At the PET-OMat-S (machine-learned potential) level, Co3Pd in Imm2 (-2.4% biaxial strain in the (010) plane) shows a volume of 11.6 Å³ per atom.
According to r2SCAN+D3(BJ)-ATM, TiSnTe4 in P2/m, monoclinic has a density of states within about 0.2 eV of the Fermi level of 0.367 states/eV per atom, a shear modulus (Hill average) of 12.73 GPa and a Young's modulus (Hill average) of 33.23 GPa.
According to DFT (PBE), ScAl5N6 in R32, rhombohedral has a lowest optical phonon at the zone centre (negative if imaginary) of 153.0 cm⁻¹, a mean electronic relative permittivity of 5.276, a long-wavelength refractive index (mean over directions) of 2.297 and a birefringence (extraordinary less ordinary index) of 0.142.
At the DFT (PBEsol) level, iron monosilicide in P6_3/mmc, hexagonal (started as NiAs type) shows a formation energy of -0.43 eV per atom. In the lab, FeSi (P213) shows a formation enthalpy of -80.33 kJ/mol, or -0.4163 eV/atom (298 K).
According to PET-OMat-S (machine-learned potential), TiVO4 in P2_1/c, monoclinic (-1% biaxial strain in the (001) plane) has a volume of 10.4 Å³ per atom.
According to PET-MAD-S 1.6 (machine-learned potential), HfWN in Cm, monoclinic (remark: without LO-TO splitting) has a highest zone-center phonon frequency of 653 cm⁻¹.
According to SevenNet-0 (machine-learned potential), Hg2AsI in P3m1, trigonal has a volume of 30.6 Å³ per atom.
At the DFT (r2SCAN) level, metallic silver in R-3m, rhombohedral (at 2 GPa) shows a density of states within about 0.2 eV of the Fermi level of 0.268 states/eV per atom and a mean Fermi velocity of 13.64 10⁵ m/s.
According to MACE-MPA-0 (machine-learned potential), LaPd3 in Pm-3m (on the lattice of ScPd3) (remark: without LO-TO splitting) has a highest zone-center phonon frequency of 198 cm⁻¹.
According to DFT (PBEsol), MoSiAs in P4/nmm (on the lattice of NbSiAs) has a density of states within about 0.2 eV of the Fermi level of 0.609 states/eV per atom.
According to GFN1-xTB (tight binding), anatase titanium(IV) oxide in I4_1/amd, tetragonal (at 3 GPa) has a volume of 9.9 Å³ per atom. Experimentally, TiO2 (I41/amd) at ambient pressure has a volume of 11.17 Å³/atom (diffraction).
At the SevenNet-0 (machine-learned potential) level, In2GaAlO6 in Cm, monoclinic shows a lowest optical phonon at the zone centre (negative if imaginary) of 77.95 cm⁻¹.
At the HSE06@PBE level, willemite-II trisilicon tetranitride shows a calculated band gap of 5.49 eV. Experimentally, Si3N4 (amorphous) has a band gap of 5.0 eV (approximate value).
At the optB86b-vdW level, PtFe in R-3m, rhombohedral (remark: not the ground state) shows a net magnetic moment of 0.00 μB per atom. In the lab, PtFe (L1_0, P4/mmm) shows a saturation moment per atom of 1.7 μB (approximate value, magnetometry).
According to PET-OMat-S (machine-learned potential), MnCoPtNi in Pmmm, orthorhombic (remark: without LO-TO splitting) has a highest zone-center phonon frequency of 243 cm⁻¹.
At the DFT (PBEsol) level, LaYTa2O8 in P2, monoclinic (-2% biaxial strain in the (010) plane) shows a volume of 12.6 Å³ per atom.